Simulation summary

MnS (P42/mnm) was studied in r2SCAN+rVV10, where its net moment equals 0.00 μB per atom. Within PBEsol+DMFT at 600 K, Na2MnO4 (Fd-3m) (double counting: following, kelvin: 600) is found to have a magnetic ions' share of the states at the poorer edge of that gap of 0.0 %. PtScSn (P6̄2c, #190) was studied in DFT-r2SCAN, where its energy of formation equals -1.08 eV per atom. AsMnNiO₅ (C2/c, #15) was studied in r2SCAN+U, where its volume equals 11.8 Å³ per atom. Within DFT-HSE06, NaLu2NbO6 (Pnnm) is found to have a net moment of 0.00 μB per atom. Within DFT-HSE06, CuScSe₃Sr (Cmcm, #63) is found to have a computed band gap of 1.57 eV. Within DFT-r2SCAN, CoNb₂S₆Ti (P6₃22, #182) is found to have a largest atomic moment of 2.01 μB, a magnetisation of 0.09 T, a size of the spin polarisation at Fermi level of 49 % and a lead of parallel spins over the best other order of 39 meV per magnetic atom. Ag₂LiPS₄ (I4̄2m, #121) was studied in r2SCAN+rVV10, where its density equals 4.15 g/cm³, its energy above competing phases equals 31 meV/atom and its cohesive energy equals 3.47 eV/atom. Within DFT-r2SCAN, AsCo₆Mn₃Sn₂ (Cmmm, #65) is found to have a computed band gap of 0.00 eV. baddeleyite (O₂Zr) was studied in DFT-PBEsol, where its volume equals 11.6 Å³ per atom. In the lab, it shows a volume of 11.72 Å³/atom (diffraction). Within DFT-HSE06, Ba₄O₁₁Sr₂Ta₂ (I4/m, #87) is found to have a net moment of 0.00 μB per atom. Within r2SCANh, CdO₆Ra₂W (P3̄m1, #164) is found to have a volume of 17.5 Å³ per atom. BCrNi (Cmcm, #63) was studied in DFT-r2SCAN, where its largest atomic moment equals 1.71 μB, its magnetisation equals 0.00 T, its size of the spin polarisation at Fermi level equals 0.0 % and its lead of parallel spins over the best other order equals -73 meV per magnetic atom. Within DFT-r2SCAN, K₂MnO₂ (C222₁, #20) is found to have a density of 3.12 g/cm³, an energy above competing phases of 97 meV/atom and a cohesive energy of 3.66 eV/atom. Within DFT-r2SCAN, AgO₃Se (Pnma, #62) is found to have a volume of 13.8 Å³ per atom. Cu₄Rb₂S₃Te (P4/mmm, #123) was studied in DFT-r2SCAN, where its net moment equals 0.00 μB per atom. Ba4Fe2S4I5 (I4/m) was studied in r2SCAN+rVV10, where its largest atomic moment equals 3.20 μB and its magnetisation equals 0.00 T. Within r2SCAN+rVV10, rubidium-intercalated graphite (C₈Rb) is found to have a bulk modulus of 108 GPa. Within r2SCAN+rVV10, K6Si2OS6 (P21/c) is found to have a volume of 25.8 Å³ per atom. Br₂Cs₂I₅Tl₃ (P4/mmm, #123) was studied in r2SCAN+rVV10, where its net moment equals 0.00 μB per atom. B₇HfTa₂ (Pmmm, #47) (without spin polarization) was studied in DFT-r2SCAN, where its density equals 10.99 g/cm³, its cohesive energy equals 7.18 eV/atom and its states at Fermi level equals 0.19 per eV per atom. Within DFT-r2SCAN, N₃Tc₄W (P6̄m2, #187) is found to have a computed band gap of 0.00 eV. TiNiSi-type CoMnSi was studied in r2SCAN with spin-orbit coupling in second variation, where its orbital moment of the most magnetic atom in r2SCAN equals 0.013 μB. NaClO4 (P3121) was studied in DFT-PBE, where its energy of formation equals -0.55 eV per atom. In the lab, NaClO4 (Cmcm) shows a formation enthalpy of -383.3 kJ/mol (298 K). CsI₃Mn (P6₃/mmc, #194) was studied in r2SCAN+U+rVV10, where its gain of a non-collinear order over the lowest collinear one equals 0.0 meV per magnetic atom, its gain of a non-collinear order with the crystal held equals 0.0 meV per magnetic atom, its gain of a non-coplanar order over the lowest flat or collinear one equals 0.0 meV per magnetic atom, its gain of the lowest order found, collinear or not, over the try's own equals 0.0 meV per magnetic atom, its net moment per magnetic atom with spins free to turn equals 0.00 μB and its magnetisation with spins free to turn equals 0.00 T. H₆MgO₆Si (R3, #146) was studied in r2SCAN+rVV10, where its net moment equals 0.00 μB per atom. HMn₂O₄ (P2/m, #10) was studied in r2SCAN+U, where its largest atomic moment equals 3.27 μB, its magnetisation equals 0.00 T and its lead of parallel spins over the best other order equals -18.1 meV per magnetic atom. Pt₂SbTe₂ (P6₃/mmc, #194) was studied in DFT-r2SCAN, where its net moment equals 0.00 μB per atom. Within r2SCAN+U, F₃TlV (P6₃mc, #186) is found to have a largest atomic moment of 2.21 μB, a magnetisation of 0.00 T and a lead of parallel spins over the best other order of -93 meV per magnetic atom. PdSn₂ (Pa3̄, #205) was studied in DFT-r2SCAN, where its energy of formation equals -0.21 eV per atom. In experiments on PdSn2 (I41/acd), the formation enthalpy is -150 kJ/mol (at 300 K, by direct drop calorimetry). Within DFT-r2SCAN, Mn₃Rh₄V (Im3̄m, #229) is found to have a volume of 13.9 Å³ per atom. LiNSr (P4₂/mmc, #131) was studied in DFT-r2SCAN, where its net moment equals 0.00 μB per atom.